Computed values

Crystal, Symmetry, System, Theory, Remark, Bulk modulus B [GPa], experiment
orthorhombic Lu3MgO, Pmmm, -, SevenNet-l3i5 (machine-learned potential), doubtful: it relaxed to a cell whose proportions differ from the given one's by over 8%, 83, -
Sc2HfSe4, Cmmm, -, SevenNet-0 (machine-learned potential), -, 57, -
trigonal barium disilicide, -, at 0.5 gigapascals, DFT-PBEsol, -, 60, BaSi2 (Pnma) at ambient pressure: bulk modulus 27.9 GPa
cubic Cu7Te, Fm-3m, -, DFT-PBEsol, -, 137, -
rhombohedral HgSTe3Zn3, R3m, -, DFT-PBEsol, -, 51, -
tetragonal AlCoCu, P4/nmm, -, DFT-PBEsol, -, 165, -
trigonal Al2Ni3PdZr2, P3m1, -, MACE-MPA-0 (machine-learned potential), -, 147, -
cubic Ir3Ni, Pm-3m, -, DFT (LDA), -, 357, -
rhombohedral Mo4Nb3, R-3m, -, PET-OMAD-S (machine-learned potential), -, 211, -
ZnTl2SnAs4, I-42m, -, DFT-PBEsol, -, 53, -
rhombohedral Ba2Br6CsTl, R3, -, PET-OMat-S (machine-learned potential), -, 14, -
tetragonal Cu4KS3, P4/mmm, -, PET-OMAD-S (machine-learned potential), -, 50, -
hexagonal PtSi2Y3Zn3, P-62m, -, DFT-PBEsol, -, 99, -
orthorhombic Al2STe2, Imm2, -, hybrid DFT (HSE06), -, 23, -
trigonal GaIn2P2Sb, P3m1, -, PET-OMat-S (machine-learned potential), -, 49, -
orthorhombic NbPt4Ta3, Fmm2, -, DFT-PBEsol, -, 266, -
orthorhombic Mo4TaW, Cmmm, -, DFT-PBEsol, -, 277, -
tetragonal Ag2BePbS4, I-4, -, DFT-PBEsol, -, 66, -
hexagonal N6Ta3TiV2, P-6, -, PET-OMAD-S (machine-learned potential), -, 275, -
orthorhombic Ca4Cl5Sb, Immm, -, DFT-PBEsol, -, 32, -
tetragonal As4BeCdSi2, I-4, -, PET-MAD-S 1.6+D3(BJ) (machine-learned potential), -, 74, -
orthorhombic Cd5CuPd2, Cmmm, -, PET-OMat-S (machine-learned potential), doubtful: it relaxed to a cell whose proportions differ from the given one's by over 8%, 89, -
delta-hafnium nitride, -, -, DFT-PBEsol, -, 294, bulk modulus 306 GPa (rock salt)
tetragonal Hf2MoRu, P4/mmm, -, PET-OMAD-S (machine-learned potential), -, 165, -
orthorhombic AlAs5BGa3, Imm2, -, PET-OMAD-S (machine-learned potential), -, 74, -
rhombohedral Fe3Y2Zn, R-3m, -, PET-OMat-S (machine-learned potential), -, 75, -
tetragonal LuMg2Y3, P4/mmm, -, DFT-PBEsol, -, 43, -
cubic PdRuZn2, Fm-3m, -, MACE-MPA-0 (machine-learned potential), -, 144, -
trigonal Hg2Pt3, P-3m1, -, SevenNet-l3i5 (machine-learned potential), -, 149, -
Sc2PdCu, P4/mmm, -, MACE-MPA-0 (machine-learned potential), -, 88, -
trigonal Ag2BiGaO4, P-3m1, -, hybrid DFT (HSE06), -, 109, -
monoclinic strontium gallate (SrGa2O4), P21/m, -, DFT (r2SCAN), -, 141, -